Calculated properties

Formula & Symmetry & System & Theory & Remark & Result & experimental value \\
\hline
ZrSi5N8 & I-4 & - & DFT (LDA) & - & effective mass of electrons 1.06 m₀ & - \\
ZrAl2 & P6/mmm & - & DFT (LDA) & - & V/N 17.2 Å³/atom & - \\
Cs2PtCl3F3 & Fmm2 & - & DFT (r2SCAN) & doubtful & a 9.217 angstrom & - \\
ScAl3O6 & R-3 & - & SevenNet-l3i5 (machine-learned potential) & without LO-TO splitting & maximum zone-center phonon frequency (no LO-TO splitting) 700 cm-1 & - \\
HgZnTe2 & P-4m2 & - & PET-OMat-S (machine-learned potential) & - & V/N 33.1 Å³/atom & - \\
AlSb & F-43m & - & HSE06@PBE & - & computed lowest direct bandgap 1.964 eV & smallest direct gap = 2.3 eV \\
Ir2Ag2AlAs & P4mm & - & DFT (PBE) & doubtful & DOS within ~0.2 eV of E_F 0.178 states/eV per atom & - \\
Fe2Co5Pt3 & P3m1 & - & DFT (LDA) & - & net spin moment 1.35 μ_B/atom & - \\
cubic SrF2 & Fm-3m & - & BLYP & - & computed band-gap energy 6.64 eV & - \\
LiInTe2 & P3m1 & - & DFT (PBE) & - & bulk modulus B 23 GPa & - \\
Mn2NCl & P3m1 & - & MS2 & - & computed band-gap energy 0.00 eV & - \\
ordered Mg0.5Zn0.5O & R3m & at a pressure of 8 GPa & GW (G₀W₀@PBE) & - & computed lowest direct bandgap 3.649 eV & Mg0.5Zn0.5O (alloy, P63mc): band gap = 4.5 eV (film) \\